First-principles data

| compound | symmetry | case | experiment | theory | remark | theoretical band gap [eV] |
|---|---|---|---|---|---|---|
| calcite-type GaBO3 | - | geometry: r2SCAN | - | TASK | - | 6.2 |
| alpha-InCl | - | r2SCAN+rVV10 optimized structure | - | r²SCAN0 | - | 3.4 |
| cubic Sc2O3 | Ia-3 | on the r2SCAN structure | band gap = 5.7 eV | evGW0 | - | 7.0 |
| CuInTe2 | I-42d | on the r2SCAN+rVV10 structure | band gap = 0.95 eV (chalcopyrite, 298 K) | HSE06, changed by as much as spin-orbit coupling changes the semilocal one | - | 0.8 |
| altaite (PbTe) | - | - | band gap = 0.19 eV (rock salt, 4 K, earlier experiment) | B3LYP | - | 1.8 |
| CoSb2O6 | No. 136 | - | optical gap = 1.82 eV (powder, UV-visible spectroscopy) | AM05 | - | 0.0 |
| rock-salt LaP | Fm-3m | - | - | B3LYP | - | 0.8 |
| ScSI | No. 59 | - | - | HSE06, corrected for spin-orbit coupling | - | 2.7 |
| scheelite-type SrMoO4 | No. 88 | geometry: r2SCAN | - | r²SCANh | - | 5.0 |
| ErCl3 | C2/m | - | - | HSEsol | 4f levels left out | 6.5 |
| Ba2ZnV2O8 | No. 14 | geometry: r2SCAN | - | mBJ | - | 4.1 |
| rock-salt MgS | Fm-3m | - | - | HSE06 | - | 3.8 |
| LiGaS2 | Pna21 | on the r2SCAN structure | band gap = 3.93 eV (300 K, optical absorption) | DD-r²SCANH with spin-orbit coupling | - | 5.0 |
| CsErZnSe3 | No. 63 | r2SCAN+rVV10 optimized structure | optical gap = 2.56 eV (for the face normal to the 10.9 Å axis, at an unstated temperature, by optical absorption, on a single crystal) | G₀W₀@r²SCAN | 4f levels left out | 3.9 |
| Ag2Nb(S2)(P2S6) | Pnma | on the r2SCAN structure | - | G₀W₀@r²SCAN, plus r²SCAN's shift by spin-orbit coupling | - | 2.9 |
| Yb2Ti2O7 | Fd-3m | - | - | HSE06, corrected for spin-orbit coupling | - | 4.0 |